DFT results

| Crystal | Space group | System | observed | Theory | Remark | Cell volume per atom [Å³ per atom] |
|---|---|---|---|---|---|---|
| PbCu₂SiSe₄ | I4̄ | - | - | PET-OMat-S+D3(BJ) (machine-learned potential) | - | 24 |
| Nb₄Ta₂AsP₅ | Cm | under uniaxial strain of +2% in the [010] direction | - | DFT (r2SCAN) | - | 16 |
| TiHf₂Se₆ | P3̄m1 | - | - | vdW-DF-cx | - | 24 |
| Cd4SeSTe2 | Pm | - | - | PET-OMat-S (machine-learned potential) | - | 32 |
| B2 HfCo | - | - | volume 15.84 Å³/atom (diffraction) | MACE-MPA-0 (machine-learned potential) | not the ground state | 16 |
| CaNa₂H₂Cl₂ | P4/mmm | - | - | PBE+D4 | - | 24 |
| Mo₂TlScO₈ | P3̄m1 | under uniaxial strain of -1.2% in the [0001] direction | - | DFT (PBEsol) | - | 18 |
| Be2Mo | Fd-3m | at 9 GPa | - | PET-OMat-S (machine-learned potential) | - | 10 |
| InAgSe₂ | P4/nmm | biaxial ε∥ = -3%, (001) plane | unstrained InAgSe2 (I-42d): volume 27.27 Å³/atom (diffraction) | DFT (PBEsol) | - | 22 |
| As2Sb2S3Se3 | R3m | at 1 GPa | - | optB88-vdW | - | 24 |
| MgGeO3 | Cm | - | MgGeO3 (C2/c): volume 10.88 Å³/atom (293 K, diffraction) | DFT (PBE) | - | 11 |
| MgZn7O8 | Pm | - | - | SevenNet-l3i5 (machine-learned potential) | - | 12 |